Simulation summary

* polar Pca2₁ ZrO2 with cation-site fractions of 12.5% Y and 6.25% W, unstressed, disorder represented by a single Zr26Y4W2O64 quasirandom cell: LDA (remark: not checked against measurements) cell parameter a 5.236 angstrom, b lattice parameter 5.041 angstrom, unit-cell edge c 5.056 angstrom
* zinc blende phase of Ga0.75Sc0.25N with 2.08% of the cations and 2.08% of the N atoms removed to form compensating vacancies, unstressed, disorder represented by a single Ga35Sc12N47 quasirandom cell: PBEsol cell parameter a 4.601 angstrom
* NaCl-type Al0.75Sc0.25N with Y substituting 12.5% of the cations, unstressed, disorder represented by a single Al30Sc12Y6N48 quasirandom cell: r²SCAN+rVV10 (remark: not checked against measurements) cell parameter a 4.309 angstrom
* w-Al0.75Sc0.25N with 6.25% Hf and 2.08% compensating vacancies on the cation sublattice, unstressed, disorder represented by a single Al32Sc12Hf3N48 quasirandom cell: LDA (remark: not checked against measurements) cell parameter a 3.258 angstrom, unit-cell edge c 4.851 angstrom
* NaCl-type Al0.67Sc0.33N with Y substituting 4.17% of the cations, unstressed, disorder represented by a single Al30Sc16Y2N48 quasirandom cell: r2SCAN (remark: not checked against measurements) cell parameter a 4.263 angstrom
* hexagonal GaN (layered, sheets fixed flat) with an average Sc cation-site occupancy of 25% and the dopants limited to every second layer perpendicular to c, no applied stress or strain, modeled with a Ga36Sc12N48 cell: PBEsol cell parameter a 3.428 angstrom, unit-cell edge c 4.539 angstrom
* zinc blende AlN with Lu on 25% of the cation sites, stress-free, one quasi-random Al36Lu12N48 cell: r2SCAN (remark: not checked against measurements) cell parameter a 4.553 angstrom
* perovskite SrTiO3 with 2 Gd substituting for Sr and 1 Sr vacancy per 8 formula units, lowest arrangement found, stress-free, space group Pmm2, pseudocubic axes a ≤ b ≤ c: r²SCAN+rVV10 (remark: not checked against measurements) lattice parameter along the a axis 3.846 angstrom, b-axis lattice constant 3.846 angstrom, cell parameter along the c axis 3.963 angstrom, V/Z 58.62 Å3, average bond angle at the anions bridging octahedra 162.0 degrees
* polar orthorhombic (Pca21) ZrO2 with Gd on 12.5% of the cation sites and compensating vacancies on 3.12% of the O sites, (111) film at +2% biaxial strain, one quasi-random Zr28Gd4O62 cell: PBEsol (remark: not checked against measurements; the polar phase is strongly distorted; a more distorted form of the stress-free polar phase is lower) cell parameter a 5.313 angstrom, b lattice parameter 5.145 angstrom, unit-cell edge c 5.182 angstrom
* layered hexagonal GaN alloyed with Gd (8.33% of the cation sublattice), flat layers imposed, epitaxially strained to the (0001) plane of the wurtzite phase at 0% biaxial strain, single Ga44Gd4N48 SQS: r²SCAN+rVV10 (remark: not checked against measurements) cell parameter a 3.235 angstrom, unit-cell edge c 5.153 angstrom
* YGe3 (Cmcm), axes c < a < b: r2SCAN unit-cell edge length a 4.016 angstrom, b lattice parameter 21.108 angstrom, unit-cell edge length c 3.901 angstrom
* TiO2 in the rutile structure with Y on 1 of the Ti sites and H on 1 of the interstitial sites in 16 formula units, most stable configuration found, cell and ions fully relaxed, P1 symmetry, ideal rutile axes (a ≤ b): LDA (remark: not checked against measurements; the rutile cell can't hold a distortion that may lower it) lattice parameter along the a axis 4.534 angstrom, b-axis lattice constant 4.632 angstrom, cell parameter along the c axis 2.959 angstrom, V/Z 31.07 Å3, greatest deviation of any interaxial angle from 90° 0.8 degrees
* nickel monosilicide (NiSi) (Pmmn, no. 59), axes labelled so that a is shorter than b: RPBE unit-cell edge length a 3.0454 angstrom, b lattice parameter 3.3078 angstrom, unit-cell edge length c 4.7445 angstrom; vs experiment: a = 3.021 Å (synchrotron powder XRD, on the paper's own axes)
* zb-AlN:Ca,V with Ca on 25% and V on 12.5% of cation sites, unstressed, disorder represented by a single Al30Ca12V6N48 quasirandom cell: r²SCAN+rVV10 (remark: not checked against measurements) cell parameter a 4.580 angstrom
* YPdPb (P-62m, no. 189): r2SCAN unit-cell edge length a 7.787 angstrom, unit-cell edge length c 3.883 angstrom
* wurtzite AlN with B on 25% of the cation sites, with the dopants confined to every second basal plane, stress-free, Al36B12N48 cell: LDA (remark: not checked against measurements) cell parameter a 2.989 angstrom, unit-cell edge c 4.737 angstrom
* (Ti, C)-codoped Al0.67Sc0.33N in the layered hexagonal structure (buckling fixed at zero, 4.17% cation and 4.17% anion substitution, respectively), unstressed, disorder represented by a single Al30Sc16Ti2C2N46 quasirandom cell: PBEsol (remark: not checked against measurements) cell parameter a 3.443 angstrom, unit-cell edge c 4.288 angstrom
* La3Ir2 (R-3): r2SCAN (remark: the structure isn't fully relaxed) unit-cell parameter a referred to hexagonal axes 8.917 angstrom, c-axis length of the hexagonal unit cell 17.500 angstrom
* random zinc-blende CdTe0.5Se0.5 alloy: r2SCAN cell length a 6.343 angstrom, Cd-Se bond length (average) 2.676 angstrom, Cd-Te bond length (average) 2.823 angstrom
* Hg2Cd (I4/mmm, no. 139): r2SCAN (remark: the lattice has imaginary phonons at 295 K in one or more functionals) unit-cell edge length a 4.069 angstrom, unit-cell edge length c 8.617 angstrom; vs experiment: a = 3.966, c = 8.607 Å (MoSi2 type)
* perovskite-phase SrTiO3 with Ba occupying 1 of the Sr sites in 4 formula units, (111) film at -2% biaxial strain, space group Pm, pseudocubic axes a ≤ b ≤ c: LDA (remark: not checked against measurements; for one orientation of the dopants) lattice parameter along the a axis 3.841 angstrom, b-axis lattice constant 3.847 angstrom, cell parameter along the c axis 3.847 angstrom, V/Z 56.81 Å3, average bond angle at the anions bridging octahedra 173.9 degrees, greatest deviation of any interaxial angle from 90° 1.4 degrees
* TiO2 (anatase, 16 f.u. cell, 1 Si in place of Ti), P-4m2, stress-free, parent anatase axes with a ≤ b: r²SCAN+rVV10 (remark: not checked against measurements) lattice parameter along the a axis 3.754 angstrom, b-axis lattice constant 3.754 angstrom, cell parameter along the c axis 9.486 angstrom, V/Z 33.43 Å3
* polar orthorhombic (Pca21) HfO2 with Sn on 6.25% of the cation sites, stress-free, one quasi-random Hf30Sn2O64 cell: PBEsol (remark: not checked against measurements) cell parameter a 5.234 angstrom, b lattice parameter 5.017 angstrom, unit-cell edge c 5.045 angstrom
* Sr3In4Pb (Cmcm, no. 63), a is the shortest and c the longest lattice vector: r2SCAN unit-cell edge length a 5.124 angstrom, b lattice parameter 11.878 angstrom, unit-cell edge length c 16.629 angstrom
* polar orthorhombic HfO2 containing Zr on 25% of the cation sites in a planar arrangement, adjacent cation planes normal to the a axis being filled in turn, no applied stress or strain, modeled with a Hf24Zr8O64 cell: r²SCAN+rVV10 cell parameter a 5.241 angstrom, b lattice parameter 5.029 angstrom, unit-cell edge c 5.053 angstrom
* polar orthorhombic (Pca21) ZrO2 with Sc on 12.5% of the cation sites and Nb on 12.5% of the cation sites, stress-free, one quasi-random Zr24Sc4Nb4O64 cell: r²SCAN+rVV10 (remark: not checked against measurements) cell parameter a 5.249 angstrom, b lattice parameter 5.027 angstrom, unit-cell edge c 5.058 angstrom
* rutile cell of 16 TiO2 formula units with 2 Ti replaced with Al and 1 O atom removed, pseudomorphic (110) film on SnO2, lowest-energy arrangement identified, space group P1, parent rutile axes, a ≤ b: LDA (remark: not checked against measurements; the rutile cell can't hold a distortion that may lower it; for one orientation of the dopants) lattice parameter along the a axis 4.498 angstrom, b-axis lattice constant 4.543 angstrom, cell parameter along the c axis 3.192 angstrom, V/Z 32.53 Å3, greatest deviation of any interaxial angle from 90° 4.1 degrees
* polar Pca2₁ ZrO2 containing Sr on 3.12% of cation sites together with compensating O-site vacancies on 1.56% of O sites, (001) film, 0% biaxial strain, one Zr31SrO63 SQS: PBEsol (remark: not checked against measurements) cell parameter a 5.267 angstrom, b lattice parameter 5.056 angstrom, unit-cell edge c 5.094 angstrom
* wurtzite GaN with Gd on 33.3% of the cation sites, (0001) film at -3% biaxial strain, one quasi-random Ga32Gd16N48 cell: r²SCAN+rVV10 (remark: not checked against measurements) cell parameter a 3.302 angstrom, unit-cell edge c 5.518 angstrom
* RP Sr2SnO4, SG P42/ncm, stress = 0, ideal RP axes a ≤ b: LDA (remark: this method missed its lab check) lattice parameter along the a axis 4.049 angstrom, b-axis lattice constant 4.049 angstrom, cell parameter along the c axis 12.251 angstrom, V/Z 100.40 Å3
* wz-AlN with Y on 16.7% of all cation sites, added plane by plane to adjacent (0001) layers, no applied stress or strain, modeled with an Al40Y8N48 cell: LDA (remark: not checked against measurements) cell parameter a 3.186 angstrom, unit-cell edge c 5.129 angstrom
* layered hexagonal Al0.67Sc0.33N alloyed with La (16.7% of the cation sublattice), flat layers imposed, epitaxially strained to the (0001) plane of the wurtzite phase at +1% biaxial strain, single Al24Sc16La8N48 SQS: LDA (remark: not checked against measurements) cell parameter a 3.426 angstrom, unit-cell edge c 4.646 angstrom